Simulation summary

Compound  Space group  Case  Theory  Remark  Result  expt.
nickel bismuthide  Fm-3m  on the lattice of CuBi  r2SCAN meta-GGA  -  magnetic moment 0.00 μB per atom  -
ZrMoCN  P4/mmm  -  PET-OMAD-S (machine-learned potential)  without LO-TO splitting  highest zone-center phonon 569 cm⁻¹  -
intermetallic NiPt  P2  -1.6% uniaxial strain along [001]  DFT (PBE)  -  volume 13.4 Å³ per atom  -
strontium zirconium titanium oxide Sr₂ZrTiO₆  P4/mmm  -  r2SCAN meta-GGA  doubtful  electron effective mass 0.73 electron masses  -
ordered Ta₀.₅Nb₀.₅W  F-43m  at 6 GPa  DFT (PBE)  -  density of states within about 0.2 eV of the Fermi level 0.669 states/eV per atom; mean Fermi velocity 7.062 10⁵ m/s  -
rock-salt cadmium monoxide  -  -  DFT (PBEsol)  -  formation energy -1.06 eV per atom  formation enthalpy = -61 kcal/mol (NaCl structure)
TaNbFe4Ga2  R-3m  -  MACE-MPA-0 (machine-learned potential)  -  shear modulus (Hill average) 100.2 GPa; Young's modulus (Hill average) 260.7 GPa; elastic constant C11 376.1 GPa; elastic constant C12 152.5 GPa; elastic constant C13 128.8 GPa; elastic constant C33 392.9 GPa  -
ruthenium cobalt nickel silicide RuCoNiSi₆  P3m1  -  vdW-DF  -  computed band gap 0.00 eV  -
fcc cobalt metal  -  -  DFT (PBE)  doubtful  volume 10.3 Å³ per atom  volume = 11.13 Å³/atom (diffraction)
strontium hafnium bismuth antimonide SrHfBi₂Sb₄  P4/mmm  at 4 GPa  DFT (PBEsol)  -  volume 25.7 Å³ per atom  -
vanadium molybdenum chromium nitride VMo₂CrN₄  P-3m1  -  MACE-MPA-0 (machine-learned potential)  without LO-TO splitting  highest zone-center phonon 578 cm⁻¹  -
elemental selenium  P3₁21  -2% uniaxial strain along [11-20]  PBE+D3(BJ)  -  volume 24.2 Å³ per atom  unstrained Se (P3121): volume = 27.26 Å³/atom (diffraction)
CrPSe₄  -  two-dimensional (2D) nanosheet, +6% biaxial strain in its plane  HSE06 hybrid DFT  -  ionization energy 6.31 eV  -
gallium monotelluride  -  two-dimensional (2D) nanosheet, +0.75% uniaxial strain along a shortest lattice vector  DFT (PBEsol)  -  mean distance to the nearest neighbour 2.551 Å; height between the outermost atoms 4.979 Å; shortest distance from Ga to its first shell of neighbours 2.438 Å; longest distance from Ga to its first shell of neighbours 2.669 Å; transverse strain in the plane -0.175 %  -
SnGeSiN₄  P2₁/m  -3% biaxial strain in the (001) plane  MACE-MPA-0+D3(BJ) (machine-learned potential)  -  energy relative to the unstrained cell 18.43 meV/atom; mean in-plane stress, positive in tension -7.777 GPa  -
Ba3In2O5Cl2  I4/mmm  -  PW91  -  bulk modulus 64 GPa  -
intermetallic TiRuIrAl  P4mm  +2% uniaxial strain along [110]  DFT (PBE)  without LO-TO splitting  highest zone-center phonon 395 cm⁻¹  -
Hg₂Cd₂STe₃  Pm  +2.4% biaxial strain in the (100) plane  PW91  -  volume 34.2 Å³ per atom  -
tungsten molybdenum oxide W₂MoO₉  Cmmm  +1.5% biaxial strain in the (100) plane  MACE-MPA-0 (machine-learned potential)  -  energy relative to the unstrained cell 8.908 meV/atom; mean in-plane stress, positive in tension 5.918 GPa  -
intermetallic Fe₄Pt₃Pd  Cmmm  -0.5% biaxial strain in the (010) plane  DFT (PBE)  -  density of states within about 0.2 eV of the Fermi level 0.663 states/eV per atom; spin polarisation near the Fermi level -46.01 %; largest spin moment on one atom 2.936 μB; energy relative to the unstrained cell 1.003 meV/atom; mean in-plane stress, positive in tension -2.026 GPa  -
Ru2CO  P-6m2  -  DFT (PBE)  -  density of states within about 0.2 eV of the Fermi level 0.880 states/eV per atom  -
NbTiS4  P-3m1  -  r²SCAN+rVV10  -  computed band gap 0.00 eV  -
barium nickel chromium oxide Ba₅Ni₂CrO₁₀  I4/mmm  -  PBE+U  -  magnetic moment 0.22 μB per atom  -
rubidium potassium manganese oxide Rb₂K₄Mn₂O₅  P4₂/mnm  -  PBE+U  -  formation energy -1.52 eV per atom  -
Sc3In2N5  R-3m  -  DFT (PBEsol)  -  formation energy -1.16 eV per atom  -
silicon(IV) oxide  I4₁/amd  -  DFT (PBEsol)  doubtful  hole mass (harmonic mean over directions) 2.463 m_e  -
intermetallic TaNiGa₂  I4/mmm  -  DFT (PBE)  -  formation energy 0.03 eV per atom  -
sodium iron oxide NaFe₂O₃  P-3m1  -  r2SCAN meta-GGA  not the ground state  largest spin moment on one atom 3.923 μB  -
Pb2ZrRuO6  Fm-3m  -  RPBE  -  magnetic moment 0.20 μB per atom  -
GaBaBO₃F₂  P6₃/m  -  DFT (PBEsol)  -  formation energy -2.87 eV per atom  -
carbon  Fd-3m  -3% biaxial strain in the (001) plane  DFT (PBEsol)  -  hole mass (harmonic mean over directions) 0.324 m_e; energy relative to the unstrained cell 39.72 meV/atom; mean in-plane stress, positive in tension -39.31 GPa  unstrained C (diamond, Fd-3m): hole mass = 1.1 m_e (300 K)
rock-salt gallium monoarsenide  -  -  r2SCAN meta-GGA  -  density of states at the Fermi level 0.553 states/eV per atom; mean Fermi velocity 8.998 10⁵ m/s; energy relative to the zinc blende structure 418.8 meV/atom  -